How well do first-principles methods describe C12H7NO3 (P-1)?

### Volume
| source | value | notes |
|---|---|---|
| rVV10 | 9.641 Å³/atom | calculated |
| r2SCAN+rVV10 | 9.51 Å³/atom | calculated |
| r2SCAN+D3(BJ) | 9.654 Å³/atom | calculated |
| HSE06+D3 | 9.987 Å³/atom | calculated |
| experiment | 10.20 Å³/atom | 293 K, diffraction |